Compound	Space group	Case	Functional	Remark	Result	lab value
YF3	P-3m1	at 12 GPa	GGA-PBEsol	without LO-TO splitting	ω_max(Γ) 523 cm^-1	YF3 (Pnma) at ambient pressure: highest zone-centre phonon = 514 cm⁻¹ (295 K, polarized Raman)
Hf8Al4CN3	P-3m1	-	SevenNet-l3i5 (machine-learned potential)	-	lowest q = 0 optical phonon frequency ν_opt (minus sign if imaginary) 29.41 cm^-1	-
orthorhombic FeS2	-	-	r²SCAN	-	volume 13.5 Å³/atom	volume = 13.61 Å³/atom (diffraction)
Zr3Al3C5	P6_3/mmc	-1.2% biaxial strain in the (11-20) plane	GGA-PBEsol	-	D(E) averaged from about 0.4 eV below to about 0.4 eV above EF 0.095 states/eV per atom; strain energy Es 4.943 meV per atom; average in-plane stress (σxx + σyy)/2 (tensile > 0) -5.511 GPa	-
Hf2Zr3O10	I4/mmm	-1% biaxial strain in the (001) plane	GGA-PBEsol	-	calculated Eg 3.27 eV	-
NbW2MoS8	Pmm2	-2% biaxial strain in the (010) plane	GFN1-xTB (tight binding)	-	D(E) averaged from about 0.4 eV below to about 0.4 eV above EF 0.287 states/eV per atom; strain energy Es 8.343 meV per atom; average in-plane stress (σxx + σyy)/2 (tensile > 0) -4.234 GPa	-
HfZrN2	P4/mmm	+1.6% biaxial strain in the (001) plane	WC	-	D(E) averaged from about 0.2 eV below to about 0.2 eV above EF 0.316 states/eV per atom; average electron speed at the Fermi level 9.946 10⁵ m/s	-
TiSiO4	Cmmm	-	r²SCAN	-	electron effective mass m* 0.92 m_e	-
MgAg2	Fd-3m	-	EAM (force field)	without LO-TO splitting	ω_max(Γ) 233 cm^-1	-
Hf2Zr3N5	R-3m	-2.4% uniaxial strain along [1-100]	PET-OMAD-S (machine-learned potential)	-	volume 11.5 Å³/atom	-
Cu6SnSi	Pmm2	-	GGA-PBEsol	-	lattice constant a 4.137 Å; cell length b 5.472 Å; c-axis lattice parameter 4.506 Å; mass density 8.597 g/cm3; ⟨dNN⟩ 2.531 Å	-
Ga2SeS	P6_3mc	+1% uniaxial strain along [1-100]	PBE+D3(BJ)	-	mean transverse normal strain -0.226 %	-
GaAlAsSb	R3m	+3% shear strain between [1-100] and [11-20]	GGA-PBEsol	-	⟨dNN⟩ 2.502 Å; minimum first-shell distance around As 2.459 Å; distance from As to its farthest first-shell neighbor 2.534 Å	-
Al4Se3S	P3m1	+1.6% biaxial strain in the (0001) plane	PET-MAD-S 1.6+D3(BJ) (machine-learned potential)	-	volume 24.6 Å³/atom	-
ZrTiS4	P2/c	-	PET-OMat-S (machine-learned potential)	without LO-TO splitting	ω_max(Γ) 397 cm^-1	-
RuNi3	Pmmn	+3.38% shear strain between [001] and [100]	GGA-PBEsol	-	D(E) averaged from about 0.2 eV below to about 0.2 eV above EF 1.812 states/eV per atom; strain energy Es 2.828 meV per atom; stress in shear 2.373 GPa	-
CrSnO4	Cmmm	-	GGA-PBEsol	-	E_form -1.80 eV/atom	-
Al3BP3Sb	P3m1	on the lattice of Ga3BP3Sb	GGA-PBEsol	-	D(E) averaged from about 0.2 eV below to about 0.2 eV above EF 0.159 states/eV per atom	-
Pb2ZrHfO6	P4/mmm	-	AM05	doubtful	hole effective mass (harmonic mean over directions) 1.701 m_e	-
LaLuNb2O8	I-4	-	RPBE	doubtful	electron effective mass m* 2.31 m_e	-
ilmenite MnNiO3	-	-	r²SCAN	-	maximum local spin moment 2.830 Bohr magnetons	ordered moment = 2.2 μB (for Mn, neutron diffraction)
orthorhombic CsAlH4	-	-	GGA-PBE	-	mass density 2.263 g/cm3; ⟨dNN⟩ 1.879 Å; lattice constant a 9.972 Å; c-axis lattice parameter 7.948 Å; shortest interatomic distance involving Al 1.635 Å	a = 9.885, b = 6.159, c = 7.918 Å (neutron powder diffraction, on the paper's own axes)
CuInSe2	P-4m2	-	PET-OMat-S (machine-learned potential)	-	volume 25.4 Å³/atom	CuInSe2 (I-42d): volume = 24.30 Å³/atom (293 K, diffraction)
SnGeC12	R3m	-	PET-OMat-S (machine-learned potential)	-	volume 8.0 Å³/atom	-
PtNi3GeSi3	Pm	+1.2% biaxial strain in the (010) plane	GGA-PBEsol	-	distance from Ge to its farthest first-shell neighbor 2.586 Å; relative change in the (010) interplanar spacing -1.567 %	-
KLaRu2O6	P4/mmm	+2.4% shear strain between [110] and [001]	GGA-PBEsol	-	D(E) averaged from about 0.2 eV below to about 0.2 eV above EF 0.684 states/eV per atom; DOS spin polarization near EF 7.25 %; strain energy Es 1.506 meV per atom; stress in shear 1.686 GPa	-
MgCoO2	Pmn2_1	-1% biaxial strain in the (010) plane	GGA-PBEsol	-	distance from O to its farthest first-shell neighbor 1.969 Å; relative change in the (010) interplanar spacing 1.228 %	-
Cd5BeSe6	P-3m1	-	GGA-PBEsol	-	D(E) averaged from about 0.4 eV below to about 0.4 eV above EF 0.168 states/eV per atom	-
Cr3TiN	R-3m	-	MACE-MPA-0 (machine-learned potential)	doubtful	volume 11.4 Å³/atom	-
SnGeO4	Cmmm	+3% uniaxial strain along [001], other dimensions held	GGA-PBE	-	⟨dNN⟩ 1.971 Å; minimum first-shell distance around Sn 2.083 Å; distance from Sn to its farthest first-shell neighbor 2.107 Å	-
BaMgSeTe	R3m	-	GGA-PBE	-	volume 31.5 Å³/atom	-
TaNbC2	P-6m2	+4.5% shear strain between [11-20] and [1-100]	WC	-	D(E) averaged from about 0.2 eV below to about 0.2 eV above EF 0.803 states/eV per atom; average electron speed at the Fermi level 3.440 10⁵ m/s	-